compound  symmetry  case  functional  remark  result  observed
HfSn3O8  Cmmm, no. 65  -  GW (G0W0@PBE)  -  calculated minimum direct energy gap 2.978 eV  -
Si-I  -  -  DFT-r2SCAN  -  polycrystalline Poisson's ratio ν (Hill average) 0.214; H_V (empirical estimate) 10.48 GPa; longitudinal acoustic velocity (polycrystalline average) 9.067 km s⁻¹; aggregate shear-wave velocity V_S 5.472 km s⁻¹; θ_D from elastic constants 662.2 K  Poisson's ratio 0.23 (substrate, approximate), microindentation hardness 1150 kgf/mm², longitudinal speed of sound 8.95 km/s (298 K, isotropic average from elastic moduli), transverse speed of sound 5.39 km/s (single crystal), Debye temperature 625 K (diamond, mean value)
Mg3ZnO4  Pm-3m  -  PET-OMAD-S (machine-learned potential)  -  volume 9.5 Å³/atom  -
In3AlO6  R3, no. 146  +1.6% biaxial strain in the (0001) plane, other dimensions held  DFT (LDA)  doubtful  energy difference ΔE with respect to the unstrained lattice 8.249 meV per atom  -
WTi  Imma, no. 74  on the lattice of WMo  DFT-PBE  -  density of states N(E) averaged over approximately E_F ± 0.2 eV 1.164 states/eV per atom; average Fermi velocity 3.487 10⁵ m/s; polarization-averaged intraband plasma energy 5.380 eV; (ρλ)_avg over directions 7.276 10⁻¹⁶ Ω m²  -
TiIrAl  P3m1, no. 156  -  DFT-PBE  -  crystal density 9.603 g/cm³; mean nearest-neighbour distance 2.674 Å; unit cell dimension a 2.859 Å; c lattice constant 6.523 Å; average distance from the Ir site to its 12 nearest neighbors 2.769 Å  -
Heusler ScCu2In  Fm-3m, no. 225  -  PET-OMat-S (machine-learned potential)  -  longitudinal acoustic velocity (polycrystalline average) 4.667 km s⁻¹; aggregate shear-wave velocity V_S 2.526 km s⁻¹; θ_D from elastic constants 330.0 K  -
Fe3AlH  Pm-3m, no. 221  -  LAK  -  magnetization M 1.57 μ_B/atom  -
B2AlP2As  P3m1, no. 156  -  PBE0@PBE  -  calculated minimum direct energy gap 3.087 eV  -
Cu2InGaS4  I-4, no. 82  -  PBEsol+D3(BJ)+SOC  doubtful: the gap is so narrow that the bands may be inverted  harmonic average of the effective mass of holes over crystal directions 0.184 mₑ  -
NdPd2Si2  I4/mmm, no. 139  +2.4% biaxial strain in the (001) plane  DFT-PBEsol  -  unit cell dimension a 4.236 Å; c lattice constant 9.755 Å; crystal density 7.839 g/cm³; mean nearest-neighbour distance 2.574 Å; shortest bond length from Nd to its first coordination sphere 3.220 Å; first-shell Nd bond distance (max.) 3.230 Å  unstrained NdPd2Si2 (I4/mmm): a = 4.203, c = 9.891 Å (powder, diffraction)
HfZr4O10  I4/m, no. 87  +0.5% biaxial strain in the (100) plane  DFT-r2SCAN  -  calculated minimum direct energy gap 4.158 eV  -